First-principles data

Calculations on rutile-type MgF2 (in the unit cell of CoF2) with PET-OMat-S (machine-learned potential) yield a G_VRH of 43.27 GPa, a modulus of elasticity (Hill average) of 107.3 GPa, an isotropic Poisson ratio (VRH) of 0.240, a polycrystalline longitudinal elastic wave velocity vl of 6.662 km/s, a polycrystalline transverse sound velocity of 3.899 km/s and an elastic-constant Debye temperature TD of 560.4 K. Experiment gives unstrained MgF2 (P42/mnm) a shear modulus of 53.9 GPa, a Young's modulus of 139 GPa and a Poisson's ratio of 0.269. Experiment gives unstrained MgF2 (rutile, P42/mnm) a longitudinal speed of sound of 7.4 km/s (polycrystal) and a transverse speed of sound of 4.164 km/s (polycrystal, 298 K, ultrasonic pulse). Experiment gives unstrained MgF2 (tetragonal, P42/mnm) a Debye temperature of 535 K (single crystal). With GGA-PBEsol, we obtain for CdHgS2 (P-4m2) (in the unit cell of CdHgSe2) (remark: doubtful) a G_VRH of 17.39 GPa, a modulus of elasticity (Hill average) of 43.84 GPa, a second-order elastic constant C11 of 58.60 GPa, a second-order elastic constant C12 of 10.22 GPa, a second-order elastic constant C13 of 22.83 GPa and a second-order elastic constant C33 of 45.40 GPa. With EAM (force field), we obtain for FePt9 (P-6m2) a G_VRH of 60.55 GPa, a modulus of elasticity (Hill average) of 168.6 GPa, a second-order elastic constant C11 of 383.6 GPa, a second-order elastic constant C12 of 247.8 GPa, a second-order elastic constant C13 of 193.8 GPa and a second-order elastic constant C33 of 327.2 GPa. With r²SCAN+rVV10, we obtain for zincite (ZnO) a G_VRH of 40.16 GPa, a modulus of elasticity (Hill average) of 110.9 GPa, a ΔE relative to the ZB phase of -8.58 meV per atom, an isotropic Poisson ratio (VRH) of 0.380 and a polycrystalline longitudinal elastic wave velocity vl of 5.998 km/s. As measured, it has a shear modulus of 46 GPa (wurtzite, Voigt average from measured single-crystal stiffnesses), a Young's modulus of 123 GPa, a Poisson's ratio of 0.357 (wurtzite, single crystal, 293 K, Hill average from single-crystal constants, ultrasonic pulse) and a longitudinal speed of sound of 6.33 km/s. With DFT-LDA, we obtain for zinc-blende CdO a G_VRH of 14.84 GPa, a modulus of elasticity (Hill average) of 42.67 GPa, a second-order elastic constant C11 of 122.0 GPa, a second-order elastic constant C12 of 110.3 GPa, a second-order elastic constant C44 of 27.18 GPa and an isotropic Poisson ratio (VRH) of 0.438. With PET-OMat-S (machine-learned potential), we obtain for γ-Ge3N4 (Fd-3m) a G_VRH of 159.2 GPa, a modulus of elasticity (Hill average) of 381.1 GPa, a second-order elastic constant C11 of 351.1 GPa, a second-order elastic constant C12 of 138.8 GPa, a second-order elastic constant C44 of 208.8 GPa and an isotropic Poisson ratio (VRH) of 0.197. Measurements on Ge3N4 (Fd-3m) find a shear modulus of 188 GPa (laser ultrasonics). With PET-MAD-S 1.6 (machine-learned potential), we obtain for Ag2InSn (P-6m2) a G_VRH of 8.95 GPa, a modulus of elasticity (Hill average) of 25.59 GPa, a second-order elastic constant C11 of 70.18 GPa, a second-order elastic constant C12 of 54.98 GPa, a second-order elastic constant C13 of 49.34 GPa and a second-order elastic constant C33 of 102.3 GPa. With DFT-LDA, we obtain for Sb2SeTe2 (R3m) a G_VRH of 28.70 GPa, a modulus of elasticity (Hill average) of 71.49 GPa, a second-order elastic constant C11 of 91.76 GPa, a second-order elastic constant C12 of 25.96 GPa and a second-order elastic constant C13 of 32.47 GPa. With SevenNet-l3i5 (machine-learned potential), we obtain for wurtzite GaN a G_VRH of 94.85 GPa, a modulus of elasticity (Hill average) of 241.0 GPa, a second-order elastic constant C11 of 313.9 GPa, a second-order elastic constant C12 of 129.0 GPa, a second-order elastic constant C13 of 86.71 GPa and a second-order elastic constant C33 of 343.3 GPa. Measurements on it find a shear modulus of 120 GPa (isotropic average), a Young's modulus of 308 GPa (single crystal), a C11 of 390 GPa (298 K), a C12 of 145 GPa (wurtzite, single crystal, bulk), a C13 of 106 GPa (wurtzite, single crystal, bulk) and a C33 of 387 GPa (wurtzite, 300 K). With optB88-vdW, we obtain for Y4PTe3 (Pm-3m) a G_VRH of 33.95 GPa, a modulus of elasticity (Hill average) of 87.72 GPa, a second-order elastic constant C11 of 176.9 GPa, a second-order elastic constant C12 of 16.87 GPa and a second-order elastic constant C44 of 17.47 GPa. With MACE-MPA-0+D3(BJ) (machine-learned potential), we obtain for KScSn2O6 (Amm2) a G_VRH of 64.21 GPa, a modulus of elasticity (Hill average) of 164.6 GPa, an isotropic Poisson ratio (VRH) of 0.282, a polycrystalline longitudinal elastic wave velocity vl of 6.433 km/s, a polycrystalline transverse sound velocity of 3.544 km/s and an elastic-constant Debye temperature TD of 493.1 K. With PET-OMat-S (machine-learned potential), we obtain for SbNi2AlO6 (R3) a G_VRH of 104.9 GPa, a modulus of elasticity (Hill average) of 265.1 GPa, a second-order elastic constant C11 of 338.3 GPa, a second-order elastic constant C12 of 131.8 GPa, a second-order elastic constant C13 of 106.7 GPa and a second-order elastic constant C33 of 315.9 GPa. Calculations on Pt7Cu (Fm-3m) with GFN1-xTB (tight binding) yield a G_VRH of 8.03 GPa, a modulus of elasticity (Hill average) of 23.73 GPa, a second-order elastic constant C11 of 202.2 GPa, a second-order elastic constant C12 of 160.3 GPa, a second-order elastic constant C44 of 3.67 GPa and an isotropic Poisson ratio (VRH) of 0.477. With r²SCAN, we obtain for spinel ZnGa2O4 (Fd-3m) a G_VRH of 87.45 GPa, a modulus of elasticity (Hill average) of 228.6 GPa, a second-order elastic constant C11 of 271.4 GPa, a second-order elastic constant C12 of 160.9 GPa and a second-order elastic constant C44 of 119.0 GPa. Experiment gives ZnGa2O4 (Fd-3m) a Young's modulus of 227 GPa (polycrystal). With PET-OMAD-S (machine-learned potential), we obtain for In2PCl (R-3m) a G_VRH of 9.20 GPa, a modulus of elasticity (Hill average) of 25.95 GPa, a second-order elastic constant C11 of 69.66 GPa, a second-order elastic constant C12 of 38.67 GPa, a second-order elastic constant C13 of 37.54 GPa and a second-order elastic constant C33 of 64.55 GPa. With GFN1-xTB (tight binding), we obtain for AlGa3N4 (Pm-3m) a G_VRH of 67.21 GPa, a modulus of elasticity (Hill average) of 168.8 GPa, a second-order elastic constant C11 of 211.0 GPa, a second-order elastic constant C12 of 66.95 GPa, a second-order elastic constant C44 of 64.17 GPa and an isotropic Poisson ratio (VRH) of 0.255. Calculations on Ca3ZnSe4 (Pm-3m) with GGA-PBEsol yield a G_VRH of 32.26 GPa, a modulus of elasticity (Hill average) of 80.96 GPa, a second-order elastic constant C11 of 118.5 GPa, a second-order elastic constant C12 of 23.23 GPa, a second-order elastic constant C44 of 24.75 GPa and an isotropic Poisson ratio (VRH) of 0.255. With SevenNet-0 (machine-learned potential), we obtain for Sr2TiNbO6 (P4/mmm) a G_VRH of 79.07 GPa, a modulus of elasticity (Hill average) of 204.6 GPa, an isotropic Poisson ratio (VRH) of 0.293, a polycrystalline longitudinal elastic wave velocity vl of 7.175 km/s, a polycrystalline transverse sound velocity of 3.879 km/s and an elastic-constant Debye temperature TD of 547.9 K. With GGA-PBEsol, we obtain for CdZn3O4 (I-42m) a G_VRH of 31.76 GPa, a modulus of elasticity (Hill average) of 88.28 GPa, a second-order elastic constant C11 of 157.0 GPa, a second-order elastic constant C12 of 124.0 GPa and a second-order elastic constant C13 of 123.1 GPa. With PET-OMat-S (machine-learned potential), we obtain for Ta2NbMoCo8 (P3m1) a G_VRH of 99.55 GPa, a modulus of elasticity (Hill average) of 257.2 GPa, a second-order elastic constant C11 of 369.1 GPa, a second-order elastic constant C12 of 135.5 GPa, a second-order elastic constant C13 of 126.1 GPa and a second-order elastic constant C33 of 340.2 GPa. With SevenNet-0 (machine-learned potential), we obtain for SrCa6Pb (P4/mmm) a G_VRH of 6.18 GPa, a modulus of elasticity (Hill average) of 16.61 GPa, a second-order elastic constant C11 of 21.67 GPa, a second-order elastic constant C12 of 14.97 GPa, a second-order elastic constant C13 of 15.16 GPa and a second-order elastic constant C33 of 26.01 GPa. Calculations on Pb2ZrTiO6 (P4/mmm) with GGA-PBE yield a G_VRH of 83.58 GPa, a modulus of elasticity (Hill average) of 214.5 GPa, a second-order elastic constant C11 of 278.3 GPa, a second-order elastic constant C12 of 119.5 GPa and a second-order elastic constant C13 of 101.5 GPa. As measured, PbZr0.5Ti0.5O3 (alloy) has a shear modulus of 30 GPa (ceramic, sample possibly porous). With SevenNet-0 (machine-learned potential), we obtain for LiScF4 (R-3m) a G_VRH of 25.27 GPa, a modulus of elasticity (Hill average) of 66.32 GPa, a second-order elastic constant C11 of 131.3 GPa, a second-order elastic constant C12 of 50.82 GPa, a second-order elastic constant C13 of 30.76 GPa and a second-order elastic constant C33 of 72.70 GPa. With DFT-LDA, we obtain for MgGeN2 (P3m1) (in the unit cell of MgSiN2) a G_VRH of 81.61 GPa, a modulus of elasticity (Hill average) of 216.6 GPa, a second-order elastic constant C11 of 350.1 GPa, a second-order elastic constant C12 of 158.4 GPa and a second-order elastic constant C13 of 116.0 GPa.